formula; space group; system; theory; remark; atomic volume [Å^3/atom]; experiment
ordered Ga0.5Al0.5P; P3m1, No. 156; 1 GPa; PBE; -; 21; -
SnSi5; P3m1; -; PBEsol; -; 22; -
fluorite MgF2; Fm-3m; -; PBE+D3; -; 10; MgF2 (P42/mnm): volume 10.88 Å³/atom (diffraction)
ordered Na0.5Li0.5ScTe2; P4/mmm, No. 123; -; PBE; -; 27; -
HoCo2S4; P4/nbm; -; PBE; -; 19; -
ordered WGe0.8Si1.2; Cm, No. 8; -; PBEsol; -; 14; -
AlBNAs; P3m1, No. 156; -; rVV10; -; 14; -
Ta3RuO8; R-3, No. 148; -; vdW-DF2; -; 11; -
AgSc2KTe4; P2/m, No. 10; -; PBEsol; -; 28; -
ReSeTe; Pm, No. 6; -; optB88-vdW; -; 24; -
α-copper indium diselenide; -; (100)-plane biaxial strain: +2.4%; PBEsol; -; 24; unstrained CuInSe2 (I-42d): volume 24.30 Å³/atom (293 K, diffraction)
ordered Mg0.25Cd0.25Zn0.5O; P4/mmm, No. 123; -; MACE-MPA-0 (machine-learned potential); -; 11; -
ordered PbGe0.75Sn0.25; R3m, No. 160; -; PET-MAD-S 1.6 (machine-learned potential); -; 34; -
MoHfN2; P-6m2, No. 187; -; PBE; -; 11; -
FeSe (iron selenide); P4/nmm, No. 129; -; LDA; doubtful; 17; volume 19.68 Å³/atom (293 K, diffraction)
cubic Ti2MnO4; -; -; PBEsol; -; 11; -
ordered In0.5Ga0.5As; P3m1, No. 156; 6 GPa; SevenNet-l3i5 (machine-learned potential); -; 24; -
CsRb; P4/mmm; -3.6% biaxial strain in the (001) plane; SevenNet-l3i5 (machine-learned potential); -; 104; -
cubic potassium hexachlororhenate; -; -; PBE; not the ground state; 28; volume 26.64 Å³/atom (diffraction)
NiMo6S8; R-3, No. 148; 12 GPa; PBEsol; -; 15; -
FePd2Co; Cm, No. 8; -; PBE; -; 14; -
ordered Sn0.125Ge0.875; P3m1, No. 156; (0001)-plane biaxial strain: +3%; GFN1-xTB (tight binding); -; 26; -
SnIn5; R32, No. 155; -; LDA; -; 25; -
AgCuCl2; P3m1; at 6 GPa; PBE; -; 20; -
MnCo2Fe3; P-3m1, No. 164; (0001)-plane biaxial strain: +1%; MEAM (force field); -; 12; -
In8As5Sb3; Cm; -; PET-OMat-S (machine-learned potential); -; 32; -
Ga3PAs2; P3m1, No. 156; -; PBE; -; 23; -
Sn3CaSe2S2; P4/mmm, No. 123; (001)-plane biaxial strain: +2%; LDA; -; 25; -
rhombohedral barium titanate; R3m, No. 160; 12 GPa; LDA; doubtful; 12; BaTiO3 (R3m) at ambient pressure: volume 12.83 Å³/atom (diffraction)
Ta3Si3CGe5; P3m1, No. 156; -; PET-OMat-S (machine-learned potential); -; 20; -
Co5RuTaNb; Pmm2, No. 25; -; PBEsol; -; 12; -
HfSSe; P3m1, No. 156; (0001)-plane biaxial strain: +3%; rev-vdW-DF2; -; 25; -